Crystal & Symmetry & Case & Method & Remark & Calculated band gap [eV] & expt. \\
\hline
TaWCo6 & P4/mmm & - & DFT-LDA & - & 0.00 & - \\
rhombohedral AlLiS$_2$ & R3m, no. 160 & - & GW (G0W0 from PBE) & - & 3.35 & - \\
cubic LiO$_3$Ta & Pm$\bar{3}$m, no. 221 & - & GW (G0W0 from PBE) & - & 3.51 & LiO3Ta (R3c): band gap 4.53 eV (powder, diffuse reflectance) \\
monoclinic I$_2$O$_6$Zn & P2$_1$, no. 4 & ε$_{biax}$ = +1.5% in the (001) plane, all other strains zero & AM05 & doubtful: it relaxed to a cell whose proportions differ from the given one's by over 8% & 2.16 & unstrained I2O6Zn (P21): optical gap 3.9 eV (at room temperature, by optical absorption) \\
tetragonal FLaTe & P4/nmm, no. 129 & - & revPBE & - & 0.57 & - \\
Li6CSe & P-6m2 & on the lattice of Li6CS & PBE+SOC & - & 0.00 & - \\
Pt6STe5 & Cm & - & DFT (PBE) & - & 0.00 & - \\
BiBa2NbO6 & P4/mmm & - & HSE06 hybrid DFT & - & 0.00 & BiBa2NbO6 (double perovskite, R-3): band gap 2.8 eV (film, 300 K, UV-vis-NIR absorption) \\